[DFT-HSE06] W12Sc7CoO48 in P1, triclinic: theoretical band gap = 4.65 eV
[DFT-r2SCAN] Ba6Al2O10 in I4/m, tetragonal: density = 5.46 g/cm³, energy above competing phases = 54 meV/atom, cohesive energy = 5.50 eV/atom
[DFT-r2SCAN] ZnNi4U(311) slab in F-43m, cubic: surface energy = 1.97 J/m²
[DFT-HSE06] GaAl3N4 in Pm: theoretical band gap = 4.95 eV [measured: Al0.75Ga0.25N (alloy, wurtzite, P63mc): band gap 5.25 eV (film, 300 K, deep-UV photoluminescence)]
[r2SCAN+rVV10] FeAu3In20Se32 in C2: shear modulus = 15 GPa, Young's modulus = 39 GPa
[the study of doping limits (r2SCAN, against HSE06's band edges)] Nb2SrO6 in Pbcn, orthorhombic: p-type doping limit above the valence-band top = 1.59 eV
[DFT-PBEsol] In3Sr in P6_3/mmc, hexagonal: energy of formation = -0.37 eV per atom
[DFT-HSE06] WCr7Cs24O28 in P1, triclinic: volume = 24.7 Å³ per atom
[DFT-r2SCAN] RhAuSn2 in P-3m1, (02-21) surface: work function = 4.43 eV
[BEEF-vdW] CoB in Pnma: net moment = 0.00 μB per atom
[r2SCAN+rVV10] Sr8As5I in I-4, tetragonal: energy of formation = -1.47 eV per atom
[DFT-r2SCAN] La5Ir2Hg2 in Cmce: energy of formation = -0.67 eV per atom